* monoclinic CoPt2Ni8 in #12: LDA magnetic moment 0.64 μB/atom
* monoclinic MgSiS3 in #15: r2SCAN0 calculated smallest direct gap 4.072 eV
* MgSc2ZrO6 in R3: AM05 calculated band gap 4.40 eV
* orthorhombic GeSe, +1.5% biaxial strain in the (001) plane: rev-vdW-DF2 calculated smallest direct gap 0.774 eV [measured: unstrained GeSe (Pnma): smallest direct gap 1.15 eV (single crystal, room-temperature absorption)]
* orthorhombic MoCr5AlGa in #25, -2.4% biaxial strain in the (001) plane: PBEsol density of states within about 0.2 eV of the Fermi level 0.668 states/eV per atom, energy relative to the unstrained cell 23.09 meV/atom, mean in-plane stress, positive in tension -12.90 GPa
* Mo3WO12 in Cm, +1% biaxial strain in the (001) plane: GW (G0W0@HSE06) calculated band gap 3.71 eV
* rhombohedral Cs3Hg3P2 in #166: r²SCAN density of states within about 0.2 eV of the Fermi level 0.853 states/eV per atom
* rhombohedral GaSiP in #160: r²SCAN bulk modulus 89 GPa